Simulation summary

formula; symmetry; case; functional; V/N [Å3/atom]; lab value
OsTcO6; P4/mmm, no. 123; at 8 GPa; PET-MAD-S 1.6 (machine-learned potential); 12.6; -
IrPt; Pm-3m, no. 221; -; GGA-PBE; 15.4; -
HfTi4N5; I4/m, no. 87; -0.8% uniaxial strain along [100]; GFN1-xTB (tight binding); 9.3; -
SnSi7C8; P3m1, no. 156; +2.4% biaxial strain in the (0001) plane; r²SCAN; 11.5; -
niobium phosphide; I4_1md, no. 109; -; DFT-LDA; 15.3; -
PtNi2GeSi2; Pmm2, no. 25; at 16 GPa; GGA-PBEsol; 12.0; -
Nb3Tl; Pm-3n, no. 223; -; GGA-PBEsol; 18.4; volume 18.58 Å³/atom (diffraction)
TiSi2O6; C222, no. 21; -; GGA-PBEsol; 15.8; -
Ge5Si2C; P3m1, no. 156; +3% uniaxial strain along [11-20]; GGA-PBEsol; 19.7; -
barium titanium sulfide; Amm2, no. 38; -; SCAN; 22.8; BaTiS3 (P63/mmc): volume 22.92 Å³/atom (diffraction)
GeBiSbTe4; R3m, no. 160; -; rVV10; 33.4; -
CdZnSe2; R3m, no. 160; -; GGA-PBEsol; 25.2; -
Hg2SeS; P-4m2, no. 115; -; GGA-PBE; 29.1; -
Al2AsPO8; P222, no. 16; -2.4% biaxial strain in the (100) plane; SevenNet-0+D3(BJ) (machine-learned potential); 13.7; -
GaAlAsSb; R3m, no. 160; -1% biaxial strain in the (10-10) plane; GGA-PBE; 26.5; -
Re2Cr; P-3m1, no. 164; +2.4% biaxial strain in the (10-10) plane; GGA-PBE; 14.5; -
CsPt2Te3; R-3m, no. 166; -; r²SCAN; 33.9; -
MgHgSe2; P-4m2, no. 115; -; MS2; 27.6; -
Mo3Ag; Pm-3n, no. 223; -; EAM (force field); 16.6; -
LiScAuSn; F-43m, no. 216; -; r2SCAN+SOC; 18.4; -
Mo2Ti2Si3Ge; Pm; -; GGA-PBE; 15.4; -
Gd2Rh9B6; P6/mmm; -; PBE+U; 13.8; -
berlinite (AlPO4); P3121; -1.5% uniaxial strain along [11-20]; DFT-LDA; 12.1; unstrained AlPO4 (P3121): volume 12.89 Å³/atom (diffraction)
zinc-blende ZnS; -; +3% biaxial strain in the (001) plane; GGA-PBEsol; 19.6; unstrained ZnS (F-43m): volume 19.84 Å³/atom (diffraction)
GeTiO3; P4mm; -; PET-MAD-S 1.6 (machine-learned potential); 12.8; -
ZrHfO4; R-3m, no. 166; -; DFT-LDA; 10.5; -
PbZnAsI; Pmm2, no. 25; -; PBE+D3(BJ); 34.2; -
W2S3Se; Pm; -; PBE+D3(BJ); 18.0; -
LiAg2Cd; Fm-3m, no. 225; -; GGA-PBE; 18.1; -
tetragonal Be12Ti; -; -; PET-OMAD-S (machine-learned potential); 8.5; -
Zn2SeTe; P3m1, no. 156; -; GGA-PBE; 26.4; -
wurtzite GaAs; P63mc; -; MACE-MPA-0 (machine-learned potential); 23.7; GaAs (F-43m): volume 22.59 Å³/atom (diffraction)